Calculated properties

Compound & Space group & Case & Theory & Atomic volume [Å^3/atom] & measured \\
\hline
orthorhombic Pt$_{5}$Si$_{3}$ & No. 55 & - & DFT (r2SCAN) & 15.1 & - \\
monoclinic Mo$_{2}$S$_{2}$SeTe$_{5}$W$_{2}$ & No. 8 & +3% isotropic strain within the (001) plane & HSE06+D3 & 23.9 & - \\
Pb2H2Cl4 & P21/c & - & DFT (LDA) & 23.3 & - \\
tetragonal Mo$_{8}$Ta & No. 139 & - & DFT (PBEsol) & 15.5 & - \\
tetragonal Al$_{2}$Au$_{2}$Ba & No. 129 & at 0.5 GPa & PET-MAD-S 1.6 (machine-learned potential) & 22.5 & - \\
Zn2AlBiO6 & R3 & - & SCAN+rVV10 & 10.6 & - \\
orthorhombic AuSr$_{4}$Zn$_{3}$ & No. 25 & -1% isotropic strain within the (001) plane & PET-MAD-S 1.6 (machine-learned potential) & 30.6 & - \\
monoclinic NOY$_{8}$ & No. 5 & - & DFT (r2SCAN) & 29.5 & - \\
NbMoSi & Pnma & at 15 GPa & PET-OMAD-S (machine-learned potential) & 14.3 & - \\
tetragonal AgAu$_{3}$In$_{3}$Sb$_{2}$ & No. 119 & - & DFT (r2SCAN) & 24.1 & - \\
monoclinic Mg$_{2}$PbS$_{4}$Sn & No. 10 & - & DFT (r2SCAN) & 21.6 & - \\
monoclinic O$_{9}$Si$_{4}$Sn & No. 5 & at 1.5 GPa & PET-OMAD-S (machine-learned potential) & 11.0 & - \\
monoclinic Li$_{2}$MoNa$_{2}$O$_{4}$ & No. 12 & - & CHGNet 0.3.0 (machine-learned potential) & 12.0 & - \\
C14H12O8S4 & P-1 & +1% biaxial strain in the (001) plane & HSE06+D3 & 11.6 & unstrained C14H12O8S4 (P-1): volume = 11.43 Å³/atom (100 K, diffraction) \\
orthorhombic La$_{2}$PPt$_{8}$ & No. 38 & +1.6% axial strain in the [100] direction & PET-OMAD-S (machine-learned potential) & 18.4 & - \\
monoclinic AlNbO$_{7}$Sc$_{2}$ & No. 8 & - & SevenNet-l3i5 (machine-learned potential) & 13.5 & - \\